| formula | space group | case | method | remark | result | observed |
|---|---|---|---|---|---|---|
| alpha-TiCl3 | - | - | rev-vdW-DF2 | - | volume 22.4 Å^3/atom | volume 24.04 Å³/atom (diffraction) |
| NbW3S3Se5 | P3m1 | - | rev-vdW-DF2 | - | ΔEf -0.77 eV/atom | - |
| FeCo2Ga | Fm-3m | +1.6% (001) biaxial strain | r2SCAN meta-GGA | - | magnetic moment 1.30 μ_B/atom | unstrained FeCo2Ga (Fm-3m): saturation moment per atom 1.29 μB (at 4.2 or 5 K) |
| CaPbTl2Se2Br2 | R3m | - | rev-vdW-DF2 | - | volume 32.0 Å^3/atom | - |
| TiCrAs2 | Pmc2_1 | fixed TiMoAs2 cell | HSE06 hybrid DFT | - | DOS within ~0.2 eV of EF 0.172 states/eV per atom | - |
| chalcopyrite AgGaTe2 | - | at p = 1 GPa | MACE-MPA-0+D3(BJ) (machine-learned potential) | - | volume 29.6 Å^3/atom | AgGaTe2 (I-42d) at ambient pressure: volume 29.51 Å³/atom (diffraction) |
| MgSc2GeO6 | R3 | fixed MgSc2HfO6 cell | DSH | - | computed band gap Eg 6.55 eV | - |
| In7PAs6 | R3m | - | MACE-MPA-0 (machine-learned potential) | - | ΔEf -0.24 eV/atom | - |
| TiVMn4 | P-3m1 | - | HSE03 | - | volume 11.7 Å^3/atom | - |
| Ge2Cu3ZnO6 | P4mm | fixed Ge2Sn3ZnO6 cell | rVV10 | doubtful | largest local magnetic moment (spin contribution) 0.176 μ_B | - |
| Cs3BiO4 | Imm2 | - | B1WC | - | computed band gap Eg 3.57 eV | - |
| C8H10 | Pbca | -4.5% biaxial strain in the (100) plane | DFT-LDA | - | lowest zone-center optical phonon frequency (negative if imaginary) 24.32 cm⁻¹ | - |
| BaTiIrGa | F-43m | - | r2SCAN0 | - | computed direct gap Eg,dir 1.668 eV | - |
| K2InBiI6 | R3 | - | r2SCAN meta-GGA | - | electron effective mass 0.36 m₀ | - |
| Rb2LiAuH6 | I4/mmm | uniaxially strained by -0.5% along [100] | r2SCAN meta-GGA | doubtful | directionally averaged hole effective mass (harmonic mean) 0.878 m₀ | - |
| WMoRuCo5 | C2 | uniaxially strained by -0.8% along [010] | r2SCAN+rVV10 | - | DOS within ~0.4 eV of EF 0.834 states/eV per atom | - |
| C3H5N5 | P2_1/c | - | HSE06+D3(BJ) | - | computed direct gap Eg,dir 5.098 eV | - |
| RbAgHgSe2 | I-4m2 | - | mBEEF | - | ΔEf -0.55 eV/atom | - |
| LaNi7O12 | Im-3 | - | CHGNet 0.3.0 (machine-learned potential) | - | G_Hill 28.64 GPa; VRH Young's modulus 80.59 GPa; C11 195.4 GPa; C12 119.4 GPa; C44 23.66 GPa; Hill-averaged Poisson ratio 0.407 | - |
| Nb3IrNi3Si5 | R3m | - | DFT (PBEsol) | - | ΔEf -0.38 eV/atom | - |
| Ni2Cu4Al | R3m | - | EAM (force field) | - | lowest zone-center optical phonon frequency (negative if imaginary) 38.12 cm⁻¹ | - |
| ErNiAs | F-43m | - | N12 | - | lowest zone-center optical phonon frequency (negative if imaginary) 152.7 cm⁻¹ | - |
| ordered Cs0.5Rb0.5BaP | P-4m2 | - | AM05 | - | ΔEf -0.54 eV/atom | - |
| Ti2NbCo6Ni3 | R3m | -0.5% (11-20) biaxial strain | r2SCAN meta-GGA | - | out-of-plane strain ε⊥ for the (11-20) orientation 0.392 % | - |